DFT results

BeCd4MgSe2Te4 (space group C2) was studied in LDA, where its calculated band gap equals 0.72 eV.
B1 NZr (uniaxially strained by -3% along [111]) was studied in PET-OMAD-S (machine-learned potential), where its volume equals 11.7 Å³/atom. Measurements on unstrained NZr (Fm-3m) find a volume of 11.99 Å³/atom (diffraction).
NiPtW (space group P4/nmm) was studied in GAM, where its net moment equals 0.28 μB/atom.
Within PBEsol, Li2MgSnSe2Te2 (space group C2) is found to have an elastic Debye temperature of 177.3 K.
Within PBEsol, CuInPt2 (space group P4/mmm) is found to have a density of states within about 0.2 eV of the Fermi level of 0.255 states/eV per atom and a mean Fermi velocity of 6.107 10⁵ m/s.
AsO2Y2 (space group I4/mmm) was studied in HSE06, where its volume equals 18.1 Å³/atom.
Within HSE06, PbTe (space group P63/mmc) (uniaxially strained by -0.8% along [11-20]) is found to have a lattice constant a of 4.530 Å, a lattice constant c of 7.935 Å, a density of 7.926 g/cm³, a mean distance to the nearest neighbour of 3.276 Å, a shortest distance from Te to its first shell of neighbours of 3.276 Å and a longest distance from Te to its first shell of neighbours of 3.279 Å. In the lab, unstrained PbTe (altaite, Fm-3m) shows a density of 8.15 g/cm³ (298 K).
Ga5P2As3 (space group I-4m2) was studied in HSE06, where its calculated smallest direct gap equals 1.881 eV. Experiment gives GaAs0.6P0.4 (alloy, F-43m) a band gap of 1.91 eV (300 K).
Within MACE-MPA-0 (machine-learned potential), AlIr2TiY (space group I-4m2) is found to have a shear modulus (Hill average) of 33.98 GPa, a Young's modulus (Hill average) of 94.15 GPa, an elastic constant C11 of 165.7 GPa, an elastic constant C12 of 110.5 GPa, an elastic constant C13 of 123.4 GPa and an elastic constant C33 of 199.5 GPa.
CaCdF2H2O2 (space group Pm) was studied in PBEsol, where its calculated band gap equals 3.15 eV.
Within HSEsol, Pb7Sn3 (space group C2/m) is found to have a volume of 28.8 Å³/atom.
Within r2SCAN, N3Zr4 (space group R-3m) is found to have a density of states within about 0.2 eV of the Fermi level of 0.532 states/eV per atom.